ZrOS (P63mc) by r2SCAN+D3(BJ) => volume per atom 15.9 Å³/atom; vs experiment: ZrOS (P213): volume 15.40 Å³/atom (diffraction)
WCo (R-3m, No. 166) by MACE-MPA-0 (machine-learned potential) => volume per atom 13.5 Å³/atom
ordered CdSe0.25S0.75 (Amm2, No. 38) by Stillinger-Weber (force field) => volume per atom 25.5 Å³/atom
Mo3Ru5 (P-6m2, No. 187) by DFT (PBEsol) => volume per atom 14.1 Å³/atom
Pb2Sn4TeSSe4 (Cmmm) by DFT (PBEsol) => volume per atom 27.4 Å³/atom
SnTe (P63/mmc, No. 194) by DFT (r2SCAN) => volume per atom 32.9 Å³/atom; vs experiment: SnTe (Fm-3m): volume 31.55 Å³/atom (diffraction)
ScBi4SbTe9 (Cm, No. 8) by r2SCAN+D3(BJ) => volume per atom 33.9 Å³/atom
LaInPo2 (Amm2) by vdW-DF => volume per atom 36.6 Å³/atom
SrNiGe2 (Cmmm) by DFT (r2SCAN) => volume per atom 19.9 Å³/atom
half-Heusler TiRhSb by PET-MAD-S 1.6 (machine-learned potential) => volume per atom 18.9 Å³/atom
CeCuOTe (P4/nmm, No. 129) by DFT (PBEsol) => volume per atom 18.7 Å³/atom
Nb2CSe2 (C2/m, No. 12) by HSE06+D3(BJ) => volume per atom 16.1 Å³/atom
RbAgAu2Se2 (C2/m, No. 12) by DFT (r2SCAN) => volume per atom 30.1 Å³/atom
Heusler HfPd2Al (Fm-3m, No. 225) by DFT (PBEsol) => volume per atom 16.0 Å³/atom
ordered Sn0.5Si1.5S3 (R3, No. 146) by DFT-LDA => volume per atom 19.9 Å³/atom
Pb2Cd2S3Te (Cm) by DFT (PBEsol) => volume per atom 24.7 Å³/atom
Mg4Zn2Cd2TeSSe6 (Cm) by DFT (r2SCAN) => volume per atom 26.3 Å³/atom
NbS2Br2 (C2/m, No. 12) by rVV10 => volume per atom 24.8 Å³/atom
Al7P4Sb3 (R3, No. 146) by revTPSS => volume per atom 23.9 Å³/atom
PtAu5 (Cmmm, No. 65) by PET-OMat-S (machine-learned potential) => volume per atom 17.5 Å³/atom
NaBaAgSnSe4 (I-4, No. 82) by PET-MAD-S 1.6 (machine-learned potential) => volume per atom 29.2 Å³/atom
Pb3SnSe3Te (P4mm, No. 99) by DFT (PBEsol) => volume per atom 29.2 Å³/atom
Lu2TiO5 (Cmcm, No. 63) by hybrid DFT (HSE06) => volume per atom 13.9 Å³/atom
CaZn2GaAl (Imm2, No. 44) by MACE-MPA-0 (machine-learned potential) => volume per atom 19.4 Å³/atom
K2NiF4-type Ca2GeO4 by DFT (r2SCAN) => volume per atom 11.7 Å³/atom; vs experiment: Ca2GeO4 (Pnma): volume 14.46 Å³/atom (295 K, diffraction)
HfZrTi2O8 (P422, No. 89) by DFT (PBEsol) => volume per atom 10.4 Å³/atom
WCoPt (Imm2, No. 44) by DFT (PBEsol) => volume per atom 13.5 Å³/atom
NaAlPo2 (I4/mcm, No. 140) by PET-MAD-S 1.6+D3(BJ) (machine-learned potential) => volume per atom 31.0 Å³/atom
LaLuCr2CSi2 (Cmcm, No. 63) by r2SCAN+rVV10 => volume per atom 16.7 Å³/atom
Hf3PdNi2Al3 (P-62m) by DFT (PBEsol) => volume per atom 15.9 Å³/atom
Zr2N (P-3m1, No. 164) by PET-OMAD-S (machine-learned potential) => volume per atom 15.9 Å³/atom
YPtPdIn (F-43m, No. 216) by r2SCAN+SOC => volume per atom 19.2 Å³/atom